Calculated properties

compound  space group  expt.  functional  remark  result
Sc2Zr5O13  R3  -  HSE06  -  calculated minimum direct energy gap 5.58 eV; calculated band gap including spin-orbit coupling 5.57 eV
Rb2TeS4  P21/c  -  r2SCANh  -  calculated minimum direct energy gap 2.66 eV; calculated band gap including spin-orbit coupling 2.51 eV; density ρ 3.01 g/cc; formation energy ΔEcp relative to the most competing phases 64 meV atom⁻¹
hexagonal KNa₃Hf₂O₆  P6₃/mcm, No. 193  -  HSE06  -  calculated minimum direct energy gap 5.34 eV
monoclinic BiMg₂O₄  C2/m, No. 12  -  HSE06  -  calculated minimum direct energy gap 1.49 eV
tetragonal Cu₂InGaS₄  I4̄, No. 82  -  r2SCANh  -  calculated minimum direct energy gap 1.55 eV; calculated band gap including spin-orbit coupling 1.53 eV; density ρ 4.60 g/cc; formation energy ΔEcp relative to the most competing phases 3 meV atom⁻¹
CdBeTe2  I-42d  -  HSE06  -  calculated minimum direct energy gap 2.66 eV
tetragonal NiTiTeO₆  P4₂nm, No. 102  -  r2SCAN+U  -  calculated minimum direct energy gap 2.63 eV
SnNbO4  Cm  -  HSEsol  -  calculated minimum direct energy gap 2.31 eV; calculated band gap including spin-orbit coupling 1.92 eV; density ρ 5.94 g/cc; formation energy ΔEcp relative to the most competing phases 96 meV atom⁻¹
orthorhombic ThTaN₃  Pnma, No. 62  -  HSE06  -  calculated minimum direct energy gap 1.53 eV
Ag2ZnIn2S5  Cm  -  HSE06  -  calculated minimum direct energy gap 1.27 eV
trigonal K₂Mg₂Si₂O₇  P3̄1m, No. 162  -  HSE06  -  calculated minimum direct energy gap 7.08 eV
rhombohedral Ga₆MoO₁₂  R3̄, No. 148  -  HSE06  -  calculated minimum direct energy gap 3.73 eV; calculated band gap including spin-orbit coupling 3.67 eV
La3BiO6  R-3  -  HSE06  -  calculated minimum direct energy gap 3.97 eV
tetragonal CaYAlO₄  I4mm, No. 107  -  HSE06  -  calculated minimum direct energy gap 5.75 eV
tetragonal Li₂EuGeSe₄  I4̄2m, No. 121  -  HSE06  -  calculated minimum direct energy gap 1.86 eV
orthorhombic BaB₄O₇  Pmn2₁, No. 31  BaB4O7 (monoclinic, P21/c): density = 3.57 g/cm³ (single crystal)  HSE06  -  calculated minimum direct energy gap 9.08 eV; calculated band gap including spin-orbit coupling 8.70 eV; density ρ 4.59 g/cc; formation energy ΔEcp relative to the most competing phases 18 meV atom⁻¹
melilite-type Ba₂CuGe₂O₇  -  -  r2SCAN+U  -  calculated minimum direct energy gap 2.39 eV
orthorhombic BiGaO₄  Cmmm, No. 65  -  HSE06  -  calculated minimum direct energy gap 1.09 eV; density ρ 8.16 g/cc; formation energy ΔEcp relative to the most competing phases 124 meV atom⁻¹
Al2SnTe  I-42d  -  HSE06  -  calculated minimum direct energy gap 1.72 eV
π-ErBO₃  -  -  HSE06  4f levels left out  calculated minimum direct energy gap 7.51 eV
trigonal Y₂HgO₄  P3̄m1, No. 164  -  HSE06  -  calculated minimum direct energy gap 3.84 eV; calculated band gap including spin-orbit coupling 3.58 eV
Sr3(BO3)2  R-3c  -  HSE06  -  calculated minimum direct energy gap 6.32 eV; calculated band gap including spin-orbit coupling 6.29 eV
orthorhombic CuMgVO₄  Cmcm, No. 63  -  HSE06  -  calculated minimum direct energy gap 2.83 eV
Y2Te2Se  P-3m1  -  HSE06+D3  -  calculated minimum direct energy gap 1.92 eV; calculated band gap including spin-orbit coupling 0.84 eV; density ρ 5.59 g/cc; formation energy ΔEcp relative to the most competing phases 151 meV atom⁻¹
tetragonal ordered In₀.₅Ga₀.₅N  I4̄2d, No. 122  In0.5Ga0.5N (alloy, wurtzite, P63mc): band gap = 1.75 eV (film, 295 K, optical absorption)  HSE06+D3  -  calculated minimum direct energy gap 1.64 eV; density ρ 6.81 g/cc; formation energy ΔEcp relative to the most competing phases 38 meV atom⁻¹
orthorhombic BaTi₄O₉  Pmmn, No. 59  band gap = 3.7 eV, density = 4.55 g/cm³ (orthorhombic)  r2SCANh  -  calculated minimum direct energy gap 4.41 eV; calculated band gap including spin-orbit coupling 4.15 eV; density ρ 4.54 g/cc; formation energy ΔEcp relative to the most competing phases 8 meV atom⁻¹
hexagonal Ba₅V₃O₁₃  P6₃/m, No. 176  -  HSE06  -  calculated minimum direct energy gap 3.34 eV
alpha-TiNBr  Pmmn  -  HSE06  -  calculated minimum direct energy gap 1.57 eV
CaZn2(PO4)2  P-1  -  HSE06  -  calculated minimum direct energy gap 5.87 eV; density ρ 3.56 g/cc; formation energy ΔEcp relative to the most competing phases -16 meV atom⁻¹
monoclinic Ag₂HgSiSe₃S  Cm, No. 8  -  HSE06  -  calculated minimum direct energy gap 1.18 eV; calculated band gap including spin-orbit coupling 1.01 eV; density ρ 5.90 g/cc; formation energy ΔEcp relative to the most competing phases 33 meV atom⁻¹
TbMoO4F  P21/c  -  HSE06  4f levels left out  calculated minimum direct energy gap 5.56 eV; calculated band gap including spin-orbit coupling 5.43 eV
tetragonal ordered MgSe₀.₅S₀.₅  P4̄m2, No. 115  -  HSE06  -  calculated minimum direct energy gap 3.86 eV